compound  space group  case  functional  remark  result  expt.
Mn2PbSn2  Cmce  -  DFT (PBE)  -  V/N 21 Å³/atom  -
lead hafnate  P4mm  4 GPa  PET-OMat-S (machine-learned potential)  -  V/N 14 Å³/atom  PbHfO3 (Pbam) at ambient pressure: volume = 14.12 Å³/atom (diffraction)
indium nitride  P63/mmc  -  GFN1-xTB (tight binding)  -  V/N 15 Å³/atom  InN (P63mc): volume = 15.39 Å³/atom (diffraction)
Al2ScInN4  P-42m  -  SevenNet-0 (machine-learned potential)  -  formation energy -1.1 eV per atom  -
Zn4S3Se  Imm2  -  rev-vdW-DF2  -  theoretical density 4.671 g/cm³; mean nearest-neighbor separation 2.453 Å; lattice parameter a 3.532 Å; lattice parameter b 7.102 Å; unit-cell parameter c 12.38 Å; average distance from the Zn site to its 5 nearest neighbors 2.525 Å  -
Zr2TiSnS8  C2/m  -  DFT (PBE)  -  formation energy -1.1 eV per atom  -
NiPtO4  -  sheet  DFT (PBEsol)  -  electron affinity (EA) 6.7 eV  -
W4S5Se3  P1  -  PBE+D3(BJ)  -  formation energy -0.8 eV per atom  -
SnTiCa2O6  Amm2  -  rigid-ion Morse (force field)  doubtful  arithmetic mean of the Voigt and Reuss shear moduli 99.29 GPa; modulus of elasticity (Hill average) 248.5 GPa; Hill-averaged Poisson ratio 0.251; longitudinal wave speed c_L in a polycrystal 8.002 km/s; S-wave velocity of the polycrystalline material 4.611 km/s; Debye temperature from elastic wave velocities 662.4 K  -
SnZr2Pb3O9  Pm  -  DFT (PBEsol)  doubtful: it relaxed to a cell whose proportions differ from the given one's by over 8%  formation energy -2.2 eV per atom  -
Fe4K2O7  P-31m  -  PBE+U  -  maximum spin magnetic moment on a single atom 4.250 Bohr magnetons  -
HfZrN2  Fdd2  -  r2SCAN meta-GGA  doubtful: it includes the strain energy of another functional's geometry  formation energy -2.0 eV per atom  -
Li4SiCO6  C2  -  WC  doubtful: it relaxed to a cell whose proportions differ from the given one's by over 8%  formation energy -2.1 eV per atom  -
Al5CuMoTa  P4/mmm  (001) in-plane biaxial strain of -2%  r2SCAN meta-GGA  -  computed band-gap energy 0.0 eV  -
GaInS2  -  2D sheet, strained -1% along both in-plane axes  DFT (PBE)  -  lowest zone-center optical phonon frequency (negative if imaginary) 54.09 cm⁻¹  -
TiSiC2  P3m1  -  WC  doubtful  electron effective mass m* 0.81 m_0  -
palladium  -  10 GPa  DFT (PBE)  -  density of electronic states g(E) within roughly 0.2 eV on either side of the Fermi level 2.118 states/eV per atom; average electron speed at the Fermi level 2.935 10⁵ m/s; Drude plasma energy ħω_p averaged over directions 7.422 eV; bulk resistivity × MFP, directional mean 4.150 10⁻¹⁶ Ω m²  Pd (Fm-3m) at ambient pressure: plasma energy = 5.46 eV (Drude fit by eye to infrared optical constants)
Li2IBr  P4/mmm  -  PET-OMat-S (machine-learned potential)  -  lowest zone-center optical phonon frequency (negative if imaginary) -90.99 cm⁻¹  -
GaAl2As3  I-4m2  +2% biaxial strain in the (001) plane, other dimensions held  HSE06@PBE  -  computed band-gap energy 1.4 eV  -
Nb5TaN6  P-62m  (0001) in-plane biaxial strain of +0.8%  revPBE  -  V/N 11 Å³/atom  -
NiMnPtPdCo2Fe2  R3m  3 GPa  MACE-MPA-0 (machine-learned potential)  -  V/N 13 Å³/atom  -
nickel bromide  R-3m  (0001) in-plane biaxial strain of +2.4%  PBE+D3(BJ)  -  V/N 24 Å³/atom  unstrained NiBr2 (R-3m): volume = 24.21 Å³/atom (diffraction)
CoFeCr2O6  R3  -  DFT (PBEsol)  -  formation energy -1.5 eV per atom  -
monoclinic gallium oxide  -  -  HSE06@PBE  -  computed minimum direct band gap 4.038 eV  smallest direct gap = 4.76 eV (β, monoclinic)
Mo3HfO8  Immm  -  BLYP  doubtful: it includes the strain energy of another functional's geometry  formation energy -2.4 eV per atom  -
CuGaO2  R3m  at 1.5 GPa  DFT (PBE)  -  density of electronic states g(E) within roughly 0.2 eV on either side of the Fermi level 0.380 states/eV per atom; average electron speed at the Fermi level 1.703 10⁵ m/s  -
Al2NbTi  Pmmm  -  DFT-LDA  -  density of electronic states g(E) within roughly 0.2 eV on either side of the Fermi level 0.666 states/eV per atom; average electron speed at the Fermi level 3.867 10⁵ m/s  -
MgCu4S5  I-4  -  DFT-LDA  -  density of electronic states g(E) within roughly 0.2 eV on either side of the Fermi level 0.725 states/eV per atom  -
ZrPCl  P3m1  (0001) in-plane biaxial strain of +1.2%  r2SCAN+rVV10  -  computed minimum direct band gap 2.210 eV  -
Si2SnGeO8  Cmm2  -  DFT-LDA  -  computed band-gap energy 2.4 eV  -
GeSi2C3  P63mc  (11-20) in-plane biaxial strain of -1.6%  MACE-MPA-0 (machine-learned potential)  -  strain-induced change in total energy 8.216 meV/atom; half-trace of the in-plane stress tensor (compression negative) -7.518 GPa  -
Al2LiNaSe4  P4/mmm  at the lattice parameters of NaLiSc2Se4  DFT-LDA  -  density of electronic states g(E) within roughly 0.2 eV on either side of the Fermi level 0.460 states/eV per atom  -